formula; space group; system; functional; remark; result; measured
orthorhombic Ni3Ta; Pmmn; +0.5% uniaxial strain along [001]; EAM (force field); -; volume 12 Å³ per atom; unstrained Ni3Ta (Pmmn): volume 12.22 Å³/atom (diffraction)
cubic V3Mn4NaO12; Im-3; -; PBE+U; -; formation energy -2.1 eV per atom; -
MoCr2Si6; C222; -; PBE; -; "lattice constant a 4.505 Å; lattice constant b 7.755 Å; lattice constant c 6.440 Å; density 5.439 g/cm³; mean distance to the nearest neighbour 2.481 Å; shortest distance from Si to its first shell of neighbours 2.454 Å"; -
rhombohedral Ga2S3; R-3c; -; PBEsol; -; computed band gap 0.5 eV; Ga2S3 (monoclinic, Cc): band gap 3.05 eV (single crystal, 300 K, thermoreflectance)
cubic SnHfSr2O6; Fm-3m; -; RPBE; doubtful: it includes the strain energy of another functional's geometry; formation energy -2.6 eV per atom; -
trigonal AlSc2N3; P-3m1; -; GW (G0W0 from PBEsol); -; computed band gap 1.4 eV; -
rhombohedral AlBN2; R3m; -2% biaxial strain in the (0001) plane; r²SCAN; -; "energy relative to the unstrained cell 13.64 meV/atom; mean in-plane stress, positive in tension -13.27 GPa"; -
LaBiAl2O6; P-3m1; -; HSE06@PBE; -; computed band gap 3.3 eV; -
CdSnSb2; P3m1; at 3 GPa; PBE; -; "density of states within about 0.2 eV of the Fermi level 0.256 states/eV per atom; mean Fermi velocity 3.461 10⁵ m/s"; -
monoclinic ordered PbS0.5Te0.5; C2/m; -; PBE; -; "density 6.330 g/cm³; mean distance to the nearest neighbour 2.970 Å; lattice constant a 15.96 Å; lattice constant b 4.864 Å; lattice constant c 9.821 Å; β of the conventional cell 127.8 °"; -
GaAlP2; P-4m2; -; r²SCAN; -; "shear modulus (Hill average) 54.38 GPa; Young's modulus (Hill average) 135.6 GPa; elastic constant C11 171.7 GPa; elastic constant C12 31.88 GPa; elastic constant C13 63.91 GPa"; -
SbBa3; Fm-3m; -; PBE; without LO-TO splitting; highest zone-center phonon frequency 78 cm⁻¹; -
Ga2BC2; I4/mmm; -; PET-OMAD-S (machine-learned potential); -; volume 11 Å³ per atom; -
tetragonal Al5Cu3Ni2; P4/mmm; +3% shear strain between [001] and [100]; LDA; -; "density of states within about 0.2 eV of the Fermi level 0.211 states/eV per atom; energy relative to the unstrained cell 4.038 meV/atom; shear stress 3.627 GPa"; -
SnTiMoTe6; Cm; +0.5% biaxial strain in the (001) plane; rev-vdW-DF2; -; "density of states within about 0.2 eV of the Fermi level 0.520 states/eV per atom; energy relative to the unstrained cell 0.305 meV/atom; mean in-plane stress, positive in tension 0.415 GPa"; -
monoclinic AlGa5N6; Cm; -; GFN1-xTB (tight binding); -; volume 13 Å³ per atom; -
α-Si3N4; P31c; -0.5% biaxial strain in the (11-20) plane; HSE06+D4; -; computed band gap 6.1 eV; unstrained Si3N4 (P31c): optical gap 5.6 eV (powder, diffuse reflectance edge)
orthorhombic Ti2AlAuO6; Pmm2; at 5 GPa; PBEsol; -; volume 11 Å³ per atom; -
AuBNBr; P3m1; -; AM05; -; mean Fermi velocity 2.016 10⁵ m/s; -
rhombohedral AsScSeTe2; R3m; -; PET-OMAD-S+D3(BJ) (machine-learned potential); -; volume 24 Å³ per atom; -
SrSeO4; F-43m; -; PBEsol; -; volume 17 Å³ per atom; SrSeO4 (P21/c): volume 14.52 Å³/atom (diffraction)
Sr2ZrRuO6; I4/m; -; PW91; doubtful: it includes the strain energy of another functional's geometry; energy relative to the P4/mmm structure -54.03 meV/atom; -
griceite (LiF); -; at 10 GPa; GW (G0W0 from PBE); -; computed band gap 15.0 eV; LiF (Fm-3m) at ambient pressure: band gap 14.2 eV
monoclinic ordered Hf0.25Zr0.75N; C2/m; -; rev-vdW-DF2; doubtful: it includes the strain energy of another functional's geometry; formation energy -2.1 eV per atom; -
monoclinic NbHf3N4; P2/m; -; PBE; -; "density 12.40 g/cm³; mean distance to the nearest neighbour 2.238 Å"; -
HfTiV2O8; C222; -; vdW-DF-cx; doubtful: it includes the strain energy of another functional's geometry; formation energy -3.0 eV per atom; -
shandite-type Sn2Ni3S2; -; at 15 GPa; LDA; -; volume 14 Å³ per atom; Sn2Ni3S2 (R-3m) at ambient pressure: volume 16.25 Å³/atom (diffraction)
cubic NbBiLi2O6; Fm-3m; on the lattice of Li2TaNbO6; r²SCAN; -; mean electron effective mass 0.29 electron masses; -
Ga3Al5As8; P3m1; +1.2% biaxial strain in the (11-20) plane; GFN1-xTB (tight binding); -; "energy relative to the unstrained cell 2.404 meV/atom; mean in-plane stress, positive in tension 1.421 GPa"; -
orthorhombic Ta3Ge4Si2; C222; -; r²SCAN; -; volume 15 Å³ per atom; -
trigonal Mo4WZrN6; P3m1; -; vdW-DF-cx; -; density of states within about 0.4 eV of the Fermi level 0.413 states/eV per atom; -
ordered TiS1.5Se0.5; -; sheet; LDA; -; density of states within about 0.2 eV of the Fermi level 0.191 states/eV per atom; -